Q: What does DFT-PBEsol give for BaMg₄ intermetallic (I4/mmm)?
A: The ΔEf is 0.02 eV atom⁻¹.

When Li2Te (Fm-3m) is measured, the volume is 22.93 Å³/atom (diffraction).
Q: What does PET-MAD-S 1.6+D3(BJ) (machine-learned potential) give for antifluorite Li2Te (Fm-3m)?
A: The atomic volume is 22.1 Å³ per atom.